Computed values

We ran GGA-PBE on NaLi₂CuTiSe₄ (space group P4̄2m) (-2% biaxial strain parallel to (001)) (remark: doubtful) and found that its direction-averaged hole mass mh (harmonic mean) is 1.506 m_0.
We ran MACE-MPA-0 (machine-learned potential) on L11 PtPd (space group R-3m) and found that its volume per atom is 15.5 Å^3/atom.
We ran r2SCAN meta-GGA on NaFeF₄ (sodium tetrafluoroferrate) (space group P2₁/c) and found that its magnetization M is 0.00 μB per atom.
When NaFeAs (sodium iron arsenide) (space group P4/nmm) is calculated with PET-OMat-S (machine-learned potential), the volume per atom is 18.1 Å^3/atom.
We ran GGA-PBEsol on Hf3Zr2N5 (space group R-3m) (-2.25% biaxial strain in the (0001) plane, other dimensions held) and found that its density of states within about 0.2 eV of the Fermi energy is 0.299 states/eV per atom and its mean in-plane stress (negative in compression) is -16.25 GPa.
We ran GGA-PBEsol on Pt3Sb (space group I4/mmm) and found that its volume per atom is 16.7 Å^3/atom.
We ran DFT-LDA on TaMo5 (space group P2/m) (+3% uniaxial strain along [010]) and found that its density of states within about 0.2 eV of the Fermi energy is 0.513 states/eV per atom, its total energy per atom referenced to zero strain is 11.57 meV/atom and its uniaxial tensile stress (negative in compression) is 8.514 GPa.
When TiSnO4 (space group Pnc2) (-1.6% uniaxial strain along [010]) is calculated with GGA-PBE, the volume per atom is 11.5 Å^3/atom.
When Hf₂NbCN₂ (space group Imm2) is calculated with PET-MAD-S 1.6 (machine-learned potential), the volume per atom is 11.6 Å^3/atom.
When AuCuBi (space group P4/nmm) is calculated with PET-OMat-S (machine-learned potential) (remark: doubtful: it relaxed to a cell whose proportions differ from the given one's by over 8%), the K0 is 80 GPa.
We ran MACE-MPA-0 (machine-learned potential) on CoNi₂RuSi₄ (space group Pm) (at p = 6 GPa) and found that its volume per atom is 12.1 Å^3/atom.
When SnC₇ (space group Cm) is calculated with GGA-PBEsol, the density of states within about 0.2 eV of the Fermi energy is 0.216 states/eV per atom.
When SrBaRu₂O₆ (space group I4̄2m) is calculated with DFT-LDA (remark: doubtful: it includes the strain energy of another functional's geometry), the E_f is -2.22 eV atom⁻¹.
When fluorite IrO2 (space group Fm-3m) is calculated with rSCAN (remark: doubtful: it includes the strain energy of another functional's geometry), the E_f is -0.53 eV atom⁻¹. Measurements on IrO2 (P42/mnm) find a formation enthalpy of -250 kJ/mol, or -0.86 eV/atom.
We ran MACE-MPA-0 (machine-learned potential) on MnZnTe₂ (space group R3m) (remark: not the ground state) and found that its volume per atom is 31.4 Å^3/atom.
We ran PBE+U on Co4CrSbO8 (space group C2/m) and found that its a is 10.52 angstrom, its b-axis length is 5.991 angstrom, its c-axis lattice parameter is 6.124 angstrom and its conventional unit cell angle β is 124.1 degrees.
We ran r2SCAN meta-GGA on nitratine (NaNO3) (space group R-3c) (-1% uniaxial strain along [11-20]) (remark: doubtful) and found that its direction-averaged hole mass mh (harmonic mean) is 6.654 m_0.
We ran DFT-LDA on Sb₂Te₃ (antimony telluride) (space group R3̄m) (remark: without LO-TO splitting) and found that its highest optical phonon frequency at Γ is 169 1/cm. In the lab, Sb2Te3 (R-3m) shows a highest zone-centre phonon of 165 cm⁻¹ (rhombohedral, Raman spectroscopy).
We ran vdW-DF on ZnSn₅O₆ (space group Cm) (remark: doubtful: it includes the strain energy of another functional's geometry) and found that its E_f is -1.27 eV atom⁻¹.
When Ga₂S₃ (gallium(III) sulfide) (space group R3̄c) is calculated with PBE0@PBE, the theoretical minimum direct energy gap is 2.403 eV. Experiment gives Ga2S3 (Cc) a band gap of 3.4 eV.
We ran GFN1-xTB (tight binding) on Sn₂Ge₅Si₅ (space group P1) and found that its volume per atom is 24.3 Å^3/atom.
We ran TPSS on WTi₂VS₈ (space group Cmm2) (+3.6% biaxial strain parallel to (001)) and found that its theoretical bandgap energy is 0.00 eV.
When ordered Mg₀.₂Zn₀.₈S (space group R3m) (+3% biaxial strain parallel to (0001)) is calculated with PET-OMAD-S+D3(BJ) (machine-learned potential), the total energy per atom referenced to zero strain is 15.09 meV/atom and the mean in-plane stress (negative in compression) is 4.042 GPa.
We ran PET-OMat-S (machine-learned potential) on PbSi5N8 (space group R-3m) and found that its K0 is 224 GPa.
When a two-dimensional (2D) nanosheet of Ge₂PBr (biaxially strained in plane by -2%) is calculated with HSEsol, the IP is 5.49 eV.
We ran DFT-LDA on B2 AlCo (space group Pm-3m) (remark: doubtful) and found that its Fermi velocity averaged over the Fermi surface is 3.056 10⁵ m/s.
When BaFeCO₂ (space group P4/mmm) is calculated with rev-vdW-DF2, the density of states within about 0.2 eV of the Fermi energy is 0.368 states/eV per atom, the spin polarization around the Fermi energy is -6.51 % and the highest spin moment of any atom is 2.094 μ_B.
We ran LAK on TiTaNb₂N₄ (space group P3m1) and found that its density of states within about 0.2 eV of the Fermi energy is 0.329 states/eV per atom.
When In3AlPSb3 (space group Pmm2) is calculated with GGA-PBE, the mass density is 4.950 g/cm3, the mean NN distance is 2.716 angstrom, the a is 4.494 angstrom, the b-axis length is 4.495 angstrom, the c-axis lattice parameter is 12.75 angstrom and the mean bond length between the P site and its 4 nearest neighbours is 2.649 angstrom.
We ran GGA-PBEsol on cubic barium chloride (space group Fm3̄m) (uniaxial [001] strain of +1.5%, laterally clamped) and found that its lowest zone-center optical phonon frequency (negative if imaginary) is 125.8 1/cm and its mean electronic dielectric constant ε∞ is 3.005.
When InAl₃C₃ (space group P6̄m2) (uniaxially strained by +1% along [0001]) is calculated with r2SCAN meta-GGA, the density of states within about 0.2 eV of the Fermi energy is 0.226 states/eV per atom.
We ran GGA-PBE on CuGaSSe (space group P3m1) (+1% (112̄0) biaxial strain, out-of-plane dimension fixed) and found that its mean NN distance is 2.375 angstrom, its minimum first-shell distance around Ga is 2.401 angstrom and its d_max from Ga to its first coordination shell is 2.495 angstrom.